First-principles data

The (0001) surface plane of Fe-Co compound Fe6Co [R-3m, no. 166] (t_film = 11.3 Å) was studied in r2SCAN meta-GGA, where its magnetic moment equals 2.6 μB per atom.
Within SOGGA, Mn2AlZn [P4/mmm] is found to have a magnetic moment of 1.4 μB per atom.
Within DFT (PBEsol), the Co-Ni-Pd compound Co6NiPd [Pmm2, no. 25] is found to have a magnetic moment of 1.3 μB per atom.
Within HSE03, the (010) surface plane of Fe-Co-Al compound Fe2Co2Al7 [C2/m, no. 12] (t_film = 11.1 Å) is found to have a magnetic moment of 0.6 μB per atom.
the Mg-Sc-Rh compound Mg3Sc4Rh [P4/mmm, no. 123] was studied in r2SCAN+D3(BJ)-ATM (remark: doubtful), where its magnetic moment equals 0.1 μB per atom.
Within DFT (PBEsol), the Ti-Co compound Ti3Co2 [P4/mmm, no. 123] (remark: doubtful: two programs disagree under PBEsol) is found to have a magnetic moment of 0.2 μB per atom.
The (100) surface plane of V-Pt compound VPt7 [I4/mmm, no. 139] (t_film = 3.9 Å) was studied in DFT-LDA, where its magnetic moment equals 0.0 μB per atom.
Within SCAN+rVV10, CrRh3 [Pm-3m] is found to have a magnetic moment of 0.4 μB per atom.
The (101) surface plane of Cr-Ni compound CrNi5 [P4/mmm, no. 123] (t_film = 9.5 Å) was studied in r2SCAN meta-GGA (remark: doubtful: the cells may be in different spin or electronic states, so their differences needn't come from the stated change), where its magnetic moment equals 0.6 μB per atom.
a Heusler InPd2Mn(110) slab (t_film = 6.7 Å) was studied in HSE06 hybrid DFT, where its magnetic moment equals 1.2 μB per atom.
Within HSEsol, the (100) surface plane of Co-Ni compound Co3Ni8 [C2/m, no. 12] (t_film = 7.5 Å) is found to have a magnetic moment of 1.2 μB per atom.
The (100) surface of CoPt2Cu [I4/mmm] (5.7 Å film) was studied in r2SCAN meta-GGA, where its magnetic moment equals 0.7 μB per atom.
The (101) surface of SmCo2Si2 [I4/mmm] (3.6 Å film) was studied in SOGGA (remark: doubtful), where its magnetic moment equals 1.1 μB per atom.
The (11-20) surface plane of Pd-Ni compound PdNi3 [R-3m, no. 166] (t_film = 3.9 Å) was studied in HSE06 hybrid DFT, where its magnetic moment equals 0.8 μB per atom.
The (001) surface of wolframite-type FeVO4 [P2/c] (4.8 Å film) was studied in r2SCAN meta-GGA (remark: not the ground state), where its magnetic moment equals 0.8 μB per atom.
A (001) film of NiFe2Se4 (about 10 Å thick, with S for the outermost Se) was studied in DFT (PBEsol), where its magnetic moment equals 0.5 μB per atom.
A thin (101)-oriented layer of iron cobalt nitride (Fe6Co2N) (about 8 Å thick, orientation given in the ordered crystal's axes, with manganese in place of the outermost cobalt) was studied in HSE06 hybrid DFT, where its magnetic moment equals 2.7 μB per atom.
Within HISS, the (001) surface of ScFe4Si2 [P42/mnm] (9.3 Å film) is found to have a magnetic moment of 1.6 μB per atom.
Within r2SCAN meta-GGA, a triclinic cupric tungstate(100) slab (t_film = 9.3 Å) (remark: not the ground state) is found to have a magnetic moment of 0.2 μB per atom.
Within HISS, SrFeO6I [P312] (remark: not the ground state) is found to have a magnetic moment of 0.6 μB per atom.
Sr3Cr2O8 [C2] was studied in SOGGA, where its magnetic moment equals 0.2 μB per atom. Experimentally, Sr3Cr2O8 (monoclinic, orbitally ordered, C2/c) has a saturation moment per atom of 0.1515 μB (single crystal, in a saturating field, 1.5 K, pulsed high-field magnetisation).
francium manganese bromide (FrMnBr3) [P63/mmc, no. 194] was studied in Hartree-Fock (remark: not the ground state), where its magnetic moment equals 1.0 μB per atom.
The (100) surface of D022 VAl3 [I4/mmm] (5.6 Å film) was studied in DFT (PBEsol), where its magnetic moment equals 0.1 μB per atom.
Within DFT (PBEsol), the (010) surface plane of lithium praseodymium oxide (LiPrO2) [P21/c, no. 14] (t_film = 6.0 Å) is found to have a magnetic moment of 0.5 μB per atom.